Simulation summary

- HfSnS4 (P-3m1), -0.8% uniaxial strain along [11-20]: PET-OMAD-S+D3(BJ) (machine-learned potential) cell volume per atom 21 Å3/atom
- Sr2HfGeO6 (Fm-3m), at 5 GPa: MACE-MPA-0 (machine-learned potential) cell volume per atom 12 Å3/atom
- Pb3ZrTi2O9 (Cmmm), at 4 GPa: r2SCAN cell volume per atom 13 Å3/atom
- tetragonal Ba₃ZrTi₂O₉ (barium zirconium titanium oxide) (P4mm): rigid-ion Morse (force field) (remark: doubtful) cell volume per atom 14 Å3/atom
- Cu3Au-type InLa₃, (110) biaxial strain, ε = +1%: MACE-MPA-0 (machine-learned potential) cell volume per atom 33 Å3/atom [experiment: unstrained InLa3 (Pm-3m): volume 32.88 Å³/atom (diffraction)]
- Si4C3Ge (Amm2): MACE-MPA-0 (machine-learned potential) cell volume per atom 13 Å3/atom
- orthorhombic intermetallic Ru₃Ir₂NiCu₂ (C222): PET-OMat-S (machine-learned potential) cell volume per atom 13 Å3/atom
- trigonal TiSeTe (P3̄m1), (0001) biaxial strain, ε = -1%: PBE+D3(BJ) cell volume per atom 23 Å3/atom
- monoclinic intermetallic Nb₂CoCu (Pm): PET-OMat-S (machine-learned potential) cell volume per atom 15 Å3/atom
- tetragonal Li₂MnCoP₂ (lithium manganese cobalt phosphide) (P4̄m2): PBE cell volume per atom 13 Å3/atom
- cubic hafnium oxide: LDA cell volume per atom 10 Å3/atom [experiment: volume 11.15 Å³/atom (diffraction)]
- tetragonal In₅PAs₄ (I4̄m2), (001) biaxial strain, ε = +3%: PET-OMat-S+D3(BJ) (machine-learned potential) cell volume per atom 29 Å3/atom
- cubic intermetallic Mo₆PtAl (Pm3̄): PBEsol cell volume per atom 15 Å3/atom
- orthorhombic LaBiAl₂O₆ (lanthanum bismuth aluminum oxide) (Imm2): MACE-MPA-0 (machine-learned potential) cell volume per atom 11 Å3/atom
- monoclinic Ni₈GeSi₇ (Cm), (001) biaxial strain, ε = -1.5%: PBEsol cell volume per atom 12 Å3/atom
- CsCuCl3 (C2221), -0.5% biaxial strain in the (001) plane: SevenNet-0 (machine-learned potential) cell volume per atom 29 Å3/atom [experiment: unstrained CsCuCl3 (P6122): volume 26.94 Å³/atom (diffraction)]
- B1 aluminum nitride, (110) biaxial strain, ε = -4.5%: PBE cell volume per atom 8 Å3/atom [experiment: unstrained AlN (P63mc): volume 10.43 Å³/atom (diffraction)]
- Sn3GeO8 (P2), -1% uniaxial strain along [010]: rigid-ion Morse (force field) cell volume per atom 11 Å3/atom
- BaSrRu2O6 (Imm2), +2.4% biaxial strain in the (001) plane: PBE cell volume per atom 13 Å3/atom
- cubic ScInN₂ (scandium indium nitride) (Fd3̄m): r2SCAN cell volume per atom 12 Å3/atom
- cubic Mo₄GaSe₈ (molybdenum gallium selenide) (F4̄3m), (001) biaxial strain, ε = -0.8%: PBEsol cell volume per atom 20 Å3/atom [experiment: unstrained Mo4GaSe8 (F-43m): volume 20.17 Å³/atom (diffraction)]
- Ta5Cr3Al2C6 (P3m1), +3% biaxial strain in the (0001) plane: PET-OMat-S (machine-learned potential) cell volume per atom 12 Å3/atom
- trigonal VHfTaC₃ (vanadium hafnium tantalum carbide) (P3m1): PET-OMAD-S (machine-learned potential) cell volume per atom 11 Å3/atom
- rutile TiO2 (P42/mnm), +2% uniaxial strain along [100]: revPBE cell volume per atom 11 Å3/atom [experiment: unstrained TiO2 (P42/mnm): volume 10.41 Å³/atom (diffraction)]